{"compound": "Zn8Zr7TiN16", "space_group": "Pm", "method": "DD-r2SCANH with spin-orbit coupling", "calculated band gap [eV]": 3.66}
{"compound": "KInSb4", "space_group": "No. 62", "method": "HSE06 hybrid DFT", "calculated band gap [eV]": 0.72}
{"compound": "K4LiAlO4", "space_group": "No. 61", "method": "r2SCAN meta-GGA", "calculated band gap [eV]": 3.37}
{"compound": "Ga2PSe", "space_group": "No. 164", "method": "HSE06 hybrid DFT", "calculated band gap [eV]": 1.40}
{"compound": "ZnGeN2", "space_group": "No. 122", "method": "DD-r2SCANH with spin-orbit coupling", "calculated band gap [eV]": 3.41, "experimental value": "ZnGeN2 (beta-NaFeO2-type orthorhombic, Pna21): band gap = 3.4 eV (powder, UV-vis diffuse reflectance)"}
{"compound": "Sc2Pd4SnGe", "space_group": "No. 123", "method": "GGA-PBEsol", "calculated band gap [eV]": 0.00}
{"compound": "Sr2AlNbO6", "space_group": "Fm-3m", "method": "DD-r2SCANH with spin-orbit coupling", "calculated band gap [eV]": 5.45}
{"compound": "Ag2CdSiTe3S", "space_group": "No. 8", "method": "HSE06 hybrid DFT", "calculated band gap [eV]": 1.19}
{"compound": "Si4TeS2", "space_group": "No. 31", "method": "HSE06 hybrid DFT", "calculated band gap [eV]": 0.79}
{"compound": "Sn(PO4)F", "space_group": "Pnma", "method": "r2SCAN+rVV10", "calculated band gap [eV]": 3.82}
{"compound": "PbGdFeTiO6", "space_group": "P21", "method": "HSE06 hybrid DFT", "calculated band gap [eV]": 3.10}
{"compound": "TbCu3FeTi3O12", "space_group": "No. 148", "method": "r2SCAN+U", "remark": "4f levels left out", "calculated band gap [eV]": 1.49}
{"compound": "Sr5CaO6", "space_group": "C2/m", "method": "HSE06 hybrid DFT", "calculated band gap [eV]": 4.84}
{"compound": "Re2Si3", "space_group": "I4/mmm", "method": "vdW-DF-cx", "calculated band gap [eV]": 0.00}
{"compound": "Bi5Te4", "space_group": "No. 164", "method": "optB86b-vdW", "calculated band gap [eV]": 0.00}
{"compound": "RbB2AsO6", "space_group": "No. 148", "method": "HSE06 hybrid DFT", "calculated band gap [eV]": 5.54}
{"compound": "Sr3LaAgMn2O9", "space_group": "No. 150", "method": "r2SCAN+U", "calculated band gap [eV]": 2.05}
{"compound": "Mg3Ga2SiO8", "space_group": "No. 212", "method": "r2SCAN meta-GGA", "calculated band gap [eV]": 4.23}
{"compound": "Li6SrBi2Te", "space_group": "No. 160", "method": "HSE06+D3", "calculated band gap [eV]": 1.17}
{"compound": "CdGaSbS", "space_group": "No. 31", "method": "HSE06 hybrid DFT", "calculated band gap [eV]": 0.96}
{"compound": "Li22Cu7Ge7Te4", "space_group": "No. 160", "method": "r2SCAN+rVV10", "calculated band gap [eV]": 0.00}
{"compound": "CsGaHf2O6", "space_group": "Immm", "method": "r2SCANh", "calculated band gap [eV]": 5.50}
{"compound": "Rb2KBa2W2O8(AsO4)", "space_group": "P-1", "method": "r2SCAN0", "calculated band gap [eV]": 6.51}
{"compound": "Bi3SbS6", "space_group": "R3", "method": "HSE06 hybrid DFT", "calculated band gap [eV]": 1.36}